C3H6N8O (P21/c): calculated and measured properties

### Volume
| source | value | notes |
|---|---|---|
| r²SCAN+rVV10 | 9.19 Å³/atom | calculated |
| rVV10 | 9.499 Å³/atom | calculated |
| r²SCAN+D3(BJ) | 9.339 Å³/atom | calculated |
| PET-OMat-S+D3(BJ) (machine-learned potential) | 9.753 Å³/atom | calculated |
| measured | 9.62 Å³/atom | 116 K, diffraction |